Task: estimate the DFT-r2SCAN result for SrIr3B2 [P6/mmm].
Answer: volume 13.7 Å³ per atom

Q: What does optB86b-vdW give for RbLiO [P4/nmm]?
A: The volume is 15.3 Å³ per atom.
In the lab, RbLiO (Pnma) shows a volume of 17.11 Å³/atom (diffraction).

Q: What does DFT-PBE give for YRhP [P-62m]?
A: The volume is 17.2 Å³ per atom.

Q: What does r²SCAN+rVV10 give for CsLa3Sb2Te2 [P63/mmc]?
A: The volume is 38.7 Å³ per atom.

Q: What does HSE06+D3 give for ordered K0.5Li0.5SbO3 [R3]?
A: The volume is 11.4 Å³ per atom.

Task: estimate the r²SCAN+rVV10 result for LiMgCl3 [P-31m].
Answer: volume 22.3 Å³ per atom

Q: What does r²SCAN+rVV10 give for BaIrGe3 [I4mm]?
A: The volume is 21.0 Å³ per atom.

Q: What does DFT-r2SCAN give for NaAlF4 [Cmcm]?
A: The volume is 11.8 Å³ per atom.
In the lab, NaAlF4 (Cmcm) shows a volume of 11.86 Å³/atom (293 K, diffraction).

Task: estimate the DFT-r2SCAN result for Ir2Ga3 [P-3m1].
Answer: volume 15.7 Å³ per atom

Q: What does r²SCAN+D4 give for YCl3 [C2/m]?
A: The volume is 30.8 Å³ per atom.
Experiment gives YCl3 (C2/m) a volume of 31.05 Å³/atom (diffraction).

Q: What does HSE06+D3 give for ZnScON [P3m1]?
A: The volume is 11.2 Å³ per atom.

Task: estimate the DFT (LDA) result for K2HgSiO4 [C2].
Answer: volume 14.8 Å³ per atom

Task: estimate the r²SCAN+rVV10 result for Ag2CdCl4 [Imma].
Answer: volume 24.3 Å³ per atom

Q: What does r²SCAN+rVV10 give for NpO3F [Immm]?
A: The volume is 14.5 Å³ per atom.

Q: What does DFT-r2SCAN give for CaAu2Si2 [I4/mmm]?
A: The volume is 18.9 Å³ per atom.
Experimentally, it has a volume of 18.70 Å³/atom (diffraction).

Task: estimate the DFT-r2SCAN result for pyrite-type PtP2.
Answer: volume 15.6 Å³ per atom
When it is measured, the volume is 15.40 Å³/atom (diffraction).

Q: What does DFT-r2SCAN give for InI [Fm-3m]?
A: The volume is 42.4 Å³ per atom.
Measurements on InI (Cmcm) find a volume of 37.20 Å³/atom (diffraction).

Task: estimate the r²SCAN+rVV10 result for BaMgZnI6 [Pc].
Answer: volume 38.7 Å³ per atom

Q: What does DFT (LDA) give for Ir6Sn5B2 [P-62m]?
A: The volume is 16.0 Å³ per atom.
As measured, it has a volume of 16.18 Å³/atom (diffraction).

Q: What does DFT-r2SCAN give for Pt3Te2 [R32]?
A: The volume is 21.3 Å³ per atom.

Q: What does DFT-r2SCAN give for MgIrSn [P4/nmm]?
A: The volume is 20.9 Å³ per atom.

Q: What does DFT-r2SCAN give for PaAl4 [I4/mmm]?
A: The volume is 19.1 Å³ per atom.

Q: What does DFT-r2SCAN give for GaAlS3 [P-3m1]?
A: The volume is 20.7 Å³ per atom.

Task: estimate the r²SCAN+rVV10 result for ThIrGe3 [Cmmm].
Answer: volume 20.0 Å³ per atom